When Be2Zn2SeSTe2 [P3m1] is calculated with PBEsol, the theoretical direct band gap is 0.996 eV.
When perovskite Ti3AlC is calculated with rSCAN, the atomic volume is 14.5 Å³ per atom.
We ran r2SCAN on AuTaO4 [P2/c] and found that its average DOS within approximately ±0.4 eV of the Fermi level is 0.286 states/eV per atom.
When HfTi3Si2Ge2 [Pmm2] is calculated with PET-OMAD-S (machine-learned potential) (remark: without LO-TO splitting), the top zone-centre optical mode is 353 cm^-1.
When Mo2Se3Te [P3m1] (24% unlike-species pairs, P3m1 ordering) is calculated with r²SCAN+D3(BJ), the atomic volume is 21.6 Å³ per atom.
When Mo6NiS8 [R-3] (external pressure of 12 GPa) is calculated with PBEsol, the net magnetic moment μ is 0.00 μB per atom.
We ran PBEsol on Pb5C4Ge [R3m] (external pressure of 1.5 GPa) and found that its ΔV/V is -1.894 %.
When In3Al3P3Sb2As [P1] is calculated with PET-MAD-S 1.6 (machine-learned potential), the G_Hill is 31.59 GPa, the Hill Young's modulus E_H is 80.50 GPa, the highest phonon frequency at q = 0 for the cell used in the calculation is 410.6 cm^-1, the E − E(Pmm2 ordering) is -5.429 meV atom⁻¹, the Hill-averaged Poisson ratio is 0.274 and the estimated Vickers hardness (empirical correlation) is 4.770 GPa.
We ran HSE06@PBE on LaYH6O6 [P-6] and found that its theoretical direct band gap is 5.502 eV.
We ran PBEsol on Na4Br3Cl [Pm-3m] (external pressure of 1.5 GPa) and found that its average electron effective mass is 0.32 mₑ.
When Tl2BrCl [P4/mmm] is calculated with PBE (remark: without LO-TO splitting), the top zone-centre optical mode is 68 cm^-1.
We ran LDA on a sheet of Bi5SbTe9 and found that its theoretical VBM–CBM gap is 0.80 eV.
We ran PBE on SiO2 [P1] (-3.6% equibiaxial strain in (001)) (remark: doubtful) and found that its direction-averaged hole mass m_h (harmonic mean) is 5.166 mₑ.
We ran PBE+U on Rb3Cr2F9 [P63/mmc] and found that its E_f is -3.10 eV/atom.
When BaCaHf2O6 [I-42m] (external pressure of 1.5 GPa) is calculated with SevenNet-0+D3(BJ) (machine-learned potential), the atomic volume is 13.6 Å³ per atom.
We ran vdW-DF-cx on Ba3ZrSn2O9 [P4/mmm] and found that its theoretical direct band gap is 1.353 eV.
When YInSc4Al2N8 [Cm] is calculated with PBE, the theoretical VBM–CBM gap is 2.17 eV.
When fcc Co (+0.5% equibiaxial strain in (110)) is calculated with MEAM (force field), the E(ε) − E(0) is 0.604 meV atom⁻¹ and the mean in-plane stress (negative in compression) is 1.743 GPa.
We ran PBEsol on InBPAs [P3m1] and found that its atomic volume is 19.1 Å³ per atom.
We ran PBE on BaSrF4 [Fd-3m] and found that its E − E(R-3m ordering) is 0.278 meV atom⁻¹.
When SnGePb3 [R3m] is calculated with LDA, the atomic volume is 33.2 Å³ per atom.
When Sr2ZrRuO6 [C2/m] (-0.8% strain applied along the [001] axis) is calculated with SevenNet-0 (machine-learned potential), the atomic volume is 13.4 Å³ per atom.
When ScGaInAlO6 [Cm] (+0.8% uniaxial strain along [010]) is calculated with PBEsol, the a is 12.77 Å, the b-axis length is 3.196 Å, the unit-cell edge length c is 5.938 Å, the mass per unit volume is 4.938 g/cm^3, the avg. NN distance r_NN is 1.868 Å and the min. Ga–1NN distance is 1.830 Å.
Measurements on unstrained FeCoPtNi (alloy, Fm-3m) find a saturation moment per atom of 1.452 μB (50 K, isothermal magnetization). We ran PBEsol on FeCoPtNi [Pmmm] (-1% biaxial strain in the (001) plane) and found that its net magnetic moment μ is 1.37 μB per atom.